DFT results

Q: What does DFT-PBEsol give for Zn2HfBa [P4/mmm]?
A: The cell parameter a is 3.428 Å and the unit-cell edge length c is 7.684 Å.

Task: estimate the optB88-vdW result for tin on the gallium site (SnGa) in GaInCu2Se4 [I-4] (1 out of 4) (remark: doubtful: it includes the strain energy of another functional's geometry).
Answer: ΔE_sub 1.11 eV

Task: estimate the DFT (LDA) result for a (001) thin film of CuNi (film thickness ~8 Å, {311}-oriented with respect to the parent cubic axes, Fe in place of the outermost Cu).
Answer: mean density of states in a window of roughly ±0.2 eV centred on E_F 1.018 states/eV per atom, spin polarisation of the electronic states near the Fermi level -55.59 % and maximum local spin moment 2.708 μ_B

Q: What does DFT-PBE give for the (010) surface plane of ZnCd2S2Se [Imm2] (4.1-Å-thick slab)?
A: The E_vac − E_CBM is 3.71 eV.

Task: estimate the DFT-PBE result for the (11-20) surface plane of 2H-AlP (11.7-Å-thick slab).
Answer: ionisation energy 5.76 eV

Task: estimate the DFT-PBEsol result for Lu3GaO6 [R-3].
Answer: m_e* 0.39 m_e

Q: What does vdW-DF-C09 give for the (001) surface plane of C54 TiSi2 [Fddd] (10.6-Å-thick slab) (remark: doubtful: it includes the strain energy of another functional's geometry)?
A: The surface energy σ is 2.37 J/m2.

Task: estimate the rev-vdW-DF2 result for a neutral Cr vacancy in CrOBr [Pmmn] (24-atom cell).
Answer: calculated maximum gap around the Fermi energy 0.201 eV and calculated energy gap between occupied and unoccupied states 0.000 eV

Q: What does DFT-PBE give for a neutral O vacancy (next to 2 Zr) in ZrTiO4 [Pmc21] (24-atom cell, from the pure elements) (remark: doubtful: it includes the strain energy of another functional's geometry)?
A: The formation enthalpy is 6.19 eV.

Q: What does DFT-PBE give for sulfur on the iodine site (SI) in CsCl-type RbI [Pm-3m] (1 out of 16)?
A: The total magnetization of the cell is 1 μ_B and the maximum local spin moment is 0.402 μ_B.

Task: estimate the DFT (r2SCAN) result for the (010) surface plane of PdTiSi2 [Pmc2_1] (4.8-Å-thick slab).
Answer: ionisation energy 4.74 eV

Task: estimate the hybrid DFT (HSE06) result for the (10-10) surface plane of ordered Cd0.5Zn0.5S [P6_3mc] (6.9-Å-thick slab).
Answer: calculated E_gap 2.51 eV

Task: estimate the DFT-PBEsol result for boron on the carbon site (BC) (next to 2 Si and 2 Sn) in Sn4Si4C5Ge3 [Pm] (1 out of 10).
Answer: mean density of states in a window of roughly ±0.4 eV centred on E_F 0.118 states/eV per atom

Q: What does DFT-PBE give for the (100) surface plane of ThCr2Si2-type Pd2BaAs2 (6.8-Å-thick slab)?
A: The surface energy σ is 0.68 J/m2.

Q: What does DFT (r2SCAN) give for H substituting for O (5-fold site) in RbNa2BO3 [Pmmn] (8.33% H)?
A: The cell parameter a is 5.702 Å, the b is 6.129 Å, the unit-cell edge length c is 5.805 Å, the d_avg (doped site to nearest atom) is 1.251 Å and the ΔV/V (per-atom volumes) is 6.779 %.

Q: What does DFT (r2SCAN) give for the (10-10) surface plane of AuMg5 [R32] (7.7-Å-thick slab)?
A: The E_vac − E_F is 3.67 eV.

Q: What does PET-OMAD-S (machine-learned potential) give for a 2D form of ordered SnS1.5Se0.5?
A: The ΔE_f is -0.40 eV/atom.

Q: What does DFT-PBEsol give for the (11-20) surface plane of Pb3SSeTe [P3m1] (4.3-Å-thick slab)?
A: The E_vac − E_CBM is 3.24 eV.

Task: estimate the DFT-PBEsol result for ordered Ga0.5Al0.5N [P3m1].
Answer: mean atomic volume 10.9 Å3/atom

Task: estimate the DFT-PBEsol result for the (100) surface plane of Ru2CSi [P2_1] (13.2-Å-thick slab).
Answer: E_vac − E_F 4.45 eV

When Mg3Au (P63/mmc) is measured, the volume is 19.72 Å³/atom (diffraction).
Q: What does WC give for Mg3Au [P6_3/mmc]?
A: The mean atomic volume is 18.8 Å3/atom.

In experiments on BAs (F-43m), the volume is 13.63 Å³/atom (diffraction).
Q: What does rev-vdW-DF2 give for BAs [P6_3/mmc]?
A: The mean atomic volume is 18.5 Å3/atom.

Q: What does revPBE give for the (110) surface of anatase-type ZrO2 [I41/amd] (4.2 Å film)?
A: The ionisation energy is 5.14 eV.

Task: estimate the DFT-PBEsol result for the (010) surface plane of Sn8CuAu [C222] (5.8-Å-thick slab).
Answer: mean nearest-neighbor separation 2.721 Å, geometric slab thickness excluding atomic radii 2.755 Å and shortest interatomic contact 2.707 Å